Simulation summary

formula  symmetry  case  theory  remark  result  experimental value
Ti₂Ru₅Al₃  P-1  Cd incorporated on the Al sublattice (site 1 of 2), 1 in 9  PBEsol  -  substitution energy 2.76 eV  -
hexagonal NbB₂  -  S incorporated on the B sublattice, 1 in 16  r2SCAN  -  lattice constant a 3.126 Å; lattice constant c 3.409 Å; mean distance from the doped site to its 3 nearest neighbours 1.969 Å; change in volume per atom 4.197 %  -
BaPtGaSn₂  I4mm  -  PET-MAD-S 1.6 (machine-learned potential)  -  elastic constant C44 37.79 GPa; Poisson's ratio (Hill average) 0.281  -
(111)-oriented Li₂PtH₆ surface  Fm-3m  15.3 Å film  r2SCAN  -  ionization potential 6.46 eV  -
Ba₂TiSnO₆  Fm-3m  -  rigid-ion Morse (force field)  -  bulk modulus 159 GPa  -
FeCo8S8  Fm-3m  neutral Co-on-S antisite (5-fold site), 34-atom cell  PBEsol  -  mean outward shift of the defect site's first shell of neighbours 0.044 Å; largest shift of a host atom 0.116 Å  -
cubic Laves phase ZrCo₂  -  -  r2SCAN  -  lattice constant a 6.839 Å  a = 6.933 Å (diffraction)
(10-10)-oriented Mg₃Y₃Cu₂Ga surface  P-62m  19.3 Å film  PBEsol  -  surface energy 1.28 J/m2  -
ZrTaV₂Ge₂  P4mm  neutral Ta on the vanadium site, 24-atom cell  mBEEF  -  density of states within about 0.4 eV of the Fermi level 0.444 states/eV per atom  -
RbAu₃Se₂  P-3m1  -  vdW-DF  -  elastic constant C44 11.46 GPa; Poisson's ratio (Hill average) 0.277; longitudinal speed of sound in a polycrystal 1.802 km/s; transverse speed of sound in a polycrystal 1.001 km/s; elastic Debye temperature 106.0 K  -
CsPbBr3  Cmcm  (100) surface, 4.5 Å film  HISS+SOC  -  computed smallest direct gap 3.390 eV  -
Hf₄AuS₈  F-43m  -  MS-PBEl  -  density of states within about 0.4 eV of the Fermi level 0.284 states/eV per atom  -
Cd₂Hg₂ZnS₅  I-4m2  As incorporated on the S sublattice (next to 2 Hg and 2 Zn), 4% As  r2SCAN+D4  -  computed widest gap near the Fermi level 0.746 eV; computed gap between filled and empty levels 0.000 eV  -
(11-20)-oriented InAlPSb surface  R3m  8.4 Å film  r2SCAN  -  electron affinity 3.92 eV  -
ScCu4P2  P42/mnm  neutral Cu vacancy, 28-atom cell  optPBE-vdW  -  density of states within about 0.4 eV of the Fermi level 0.281 states/eV per atom  -
(100)-oriented Ag₂GeS₂Te surface  Imm2  4.1 Å film  SG4  -  electron affinity 3.67 eV  -
CdZnSiO₄  Cm  Sb incorporated on the Zn sublattice (3-fold site), 1 in 4  HSE06  -  computed widest gap near the Fermi level 2.044 eV; computed gap between filled and empty levels 0.000 eV  -
BaPtIn3  P4/nmm  (100) surface, 4.8 Å film  r2SCAN  -  mean distance to the nearest neighbour 2.894 Å; distance between the film's outermost nuclei 3.443 Å; shortest distance between two atoms 2.689 Å  -
(010)-oriented CdSiPAs surface  Cc  12.2 Å film  r2SCAN  -  electron affinity 4.31 eV  -
(100)-oriented ZrRhCuSi₂ surface  I-4m2  5.6 Å film  r2SCAN+SOC  -  density of states within about 0.2 eV of the Fermi level 0.864 states/eV per atom  -
CaNb6Sn6  P6/mmm  Pb substituting for Sn (site 2 of 3), 1 in 18  HSE06  -  substitution energy 0.56 eV  -
(110)-oriented PbHfO₃ surface  C2/m  7.5 Å film  r2SCAN  -  ionization potential 5.44 eV  -
Sn₂SiN₄  Imma  -  PBEsol  doubtful  mean electronic relative permittivity 7.534; long-wavelength refractive index (mean over directions) 2.745  -
SrRu2O6  P-31m  (10-11) surface, 6.8 Å film  HSEsol  -  computed band gap 0.59 eV  bulk SrRu2O6 (P-31m): band gap = 0.4 eV (single crystal, 10 K, Ru L3 RIXS)